NaLi$_{5}$MgTe$_{4}$ (Cmcm, orthorhombic) by r²SCAN+rVV10 → average volume per atom 26.5 Å³ per atom
KTaN$_{2}$ (Pbca, orthorhombic) by HSE06 → theoretical energy gap 3.75 eV [observed: band gap = 2.5 eV (powder, diffuse reflectance)]
stetindite (CeSiO$_{4}$), (100) face, on: anion by r2SCAN → E$_{ads}$(H) on an anion -1.29 eV
Ni$_{2}$RhSi$_{6}$ (Immm, orthorhombic) by r2SCAN → shear modulus 68 GPa, Young's modulus of elasticity 180 GPa
Li$_{2}$(NH$_{3}$)$_{2}$Te (P$\bar{3}$m1, trigonal) by vdW-DF3-opt2 → total magnetic moment per atom 0.00 μB per atom
CuAl (P2$_{1}$3, cubic), (110) face by r2SCAN → work function φ 4.38 eV
half-Heusler TiIrSb, H interstitial ($\mathrm{H_{i}}$) by the study of a defect (r²SCAN+rVV10, against HSE06's band edges) → ΔH$_{f}$ of the defect at E$_{F}$ = E$_{VBM}$ + E$_{g}$/2 in its most favorable growth limit 1.69 eV
Ta19Nb4Pb2 (I4/m) by r2SCAN → bulk modulus 180 GPa
Ni$_{5}$N (Cmmm, orthorhombic) by r2SCAN → bulk modulus 216 GPa
CuZnGeO4 (Imma) by HSE06 → theoretical energy gap 3.08 eV
Ti$_{2}$Si$_{2}$SbAs (P4mm, tetragonal) by r2SCAN → total magnetic moment per atom 0.00 μB per atom
calcite-type AlBO$_{3}$ by HSE06 → theoretical min. direct gap 8.09 eV, density 3.61 g/cm3, energy relative to competing phases 26 meV per atom
LaZr$_{2}$RuSb (P4/nmm, tetragonal) by r2SCAN (remark: the magnetic order is undecided) → largest local moment 0.24 μ_B, magnetization 0.00 T, absolute spin polarisation at the Fermi level 0.00 %, E(lowest non-FM order) − E(FM) -7 meV per magnetic atom
CsW$_{6}$O$_{16}$F$_{5}$ (P1, triclinic) by HSE06+D3 → theoretical min. direct gap 4.09 eV, theoretical electronic band gap E$_{g}$ with SOC included 3.97 eV, density 6.31 g/cm3, energy relative to competing phases 69 meV per atom
CuCoO$_{2}$ (P6$_{3}$/mmc, hexagonal), (10$\bar{1}$0) face, nonmagnetic calculation by r²SCAN+U → ionization potential 5.43 eV
Mg$_{2}$Cr$_{3}$N$_{5}$ (P6$_{3}$/mmc, hexagonal) by HSE06 → theoretical energy gap 0.00 eV